Simulation summary

r2SCAN predicts that cubic KAuTe in F-43m has a volume of 29.6 Å³/atom. As measured, KAuTe (P63/mmc) has a volume of 30.36 Å³/atom (diffraction).

HISS gives tetragonal Hf2NbGa in P4/mmm a volume of 19.4 Å³/atom.

SOGGA11 gives ZrTaAg in P4/nmm a volume of 19.8 Å³/atom.

AFQMC gives zincblende BeSe (at 20 GPa) a volume of 14.3 Å³/atom.

MACE-MPA-0 (machine-learned potential) predicts that rhombohedral Sn4Se7S in R3m has a volume of 27.4 Å³/atom.

optB88-vdW gives tetragonal AuPd2Zn in P4/mmm a volume of 15.7 Å³/atom.

PBEsol predicts that orthorhombic Ca2SnSe2S2 in Pbam has a volume of 23.8 Å³/atom.

r2SCAN predicts that cubic CrRu3 in Pm-3m has a volume of 13.1 Å³/atom.

r2SCAN predicts that monoclinic HgSn2ZnTe4 in C2/m has a volume of 28.7 Å³/atom.

PBEsol predicts that monoclinic CuBi2MnO6 in C2/m (remark: not the ground state) has a volume of 11.9 Å³/atom.

PET-OMAD-S (machine-learned potential) gives trigonal AuCu4In in P3m1 a volume of 14.4 Å³/atom.

HSE06 gives monoclinic Ga3AlNAs3 in Pm (biaxially strained by +1% in the (001) plane) a volume of 19.5 Å³/atom.

SCAN+rVV10 gives tetragonal Cs2TeO4 in I4/mmm a volume of 17.8 Å³/atom.

r2SCAN+SOC predicts that orthorhombic Ti3InB4 in Pmmm has a volume of 11.0 Å³/atom.

r2SCAN gives tetragonal Ti2MoCu in P4/mmm a volume of 15.1 Å³/atom.

PET-MAD-S 1.6+D3(BJ) (machine-learned potential) gives monoclinic AgNCO in P2_1/m (under uniaxial strain of -4.5% in the [100] direction) a volume of 13.7 Å³/atom. When unstrained AgNCO (P21/m) is measured, the volume is 14.89 Å³/atom (diffraction).